DFT results

Formula  Symmetry  System  Method  Remark  Theoretical smallest direct gap [eV]  expt.
ReO3-type tungstic oxide  -  -3% [001] uniaxial strain  HSE06@PBE  -  3.186  unstrained WO3 (P21/c): smallest direct gap = 3.5 eV (direct optical gap, photoelectrochemical)
cubic GaAl3N4  P-43m, cubic  under biaxial strain of +1.6% in the (001) plane  r2SCAN meta-GGA  -  3.833  Al0.75Ga0.25N (alloy, wurtzite, P63mc): band gap = 5.25 eV (film, 300 K, deep-UV photoluminescence)
Cd3S2Se  P3m1  -  HSE06 hybrid DFT  -  1.705  -
CaC2-type barium peroxide  -  under biaxial strain of +2% in the (110) plane, other dimensions fixed  HSE06@PBE  -  3.976  -
trigonal MgZnO2  P3m1, trigonal  +0.8% [0001] uniaxial strain  DFT (PBE)  -  1.544  MgZnO2 (alloy, P63mc): band gap = 4.5 eV (film)
hexagonal stannic oxide  P6_422, hexagonal  -  HSE03  -  3.542  SnO2 (P42/mnm): band gap = 3.5 eV (n-type electrode)
3R-molybdenum diselenide  -  -  PBE0@PBE  -  2.617  MoSe2 (P63/mmc): smallest direct gap = 1.47 eV (single crystal, optical absorption)
Hf2TiO6  P-3m1  -  vdW-DF2  -  2.032  -
rhombohedral LaScS2Cl2  R3m, rhombohedral  at p = 6 GPa  LAK  -  2.972  -
trigonal Al2BP3  P3m1, trigonal  -  HSE06@PBE  -  1.829  -
K4InTaCl12  R-3m  +3% biaxial strain in the (0001) plane  HSE06@PBE  -  3.420  -
Mg3ZnSSe3  R3m  -  PBEsol0  -  3.733  -
GaAl2B2As5  Imm2  -3% uniaxial strain along [100]  DFT (PBEsol)  doubtful: the gap is so narrow that the bands may be crossed or inverted  0.144  -
orthorhombic Mg3ZnO4  Pmm2, orthorhombic  under biaxial strain of +1.5% in the (010) plane  LDA (VWN)  -  2.757  -
tetragonal TlPbClI2  P4/mmm, tetragonal  -  GW (G0W0 from PBE)  -  1.894  -
trigonal MgZn3Se4  P3m1, trigonal  under biaxial strain of +1.5% in the (0001) plane  HSE06 hybrid DFT  -  2.363  -
monoclinic InAl7P5As3  Cm, monoclinic  -  vdW-DF-C09  -  1.573  -
Mg2HgSeTe2  P3m1  -  HSEsol  -  1.331  -
w-boron nitride  -  +1% [0001] uniaxial strain  GW (G0W0 from LDA)  -  10.34  BN (hexagonal (h-BN), P63/mmc): smallest direct gap = 6.45 eV (film, doped, 300 K, photocurrent excitation spectroscopy)
defect chalcopyrite zinc thiogallate  -  -  r2SCAN+D3(BJ)  -  3.016  -
H4NF  P63mc  -  r2SCAN meta-GGA  -  6.811  -
tetragonal HZO  I4_1/a, tetragonal  under biaxial strain of +4.5% in the (001) plane, other dimensions fixed  HSE06@PBE  -  5.593  -
rhombohedral CaCdF4  R-3m, rhombohedral  under biaxial strain of +2.25% in the (10-10) plane  GLLB-SC  -  7.883  -
orthorhombic BaSrHf2O6  Amm2, orthorhombic  -  GW (G0W0 from PBE)  -  5.472  -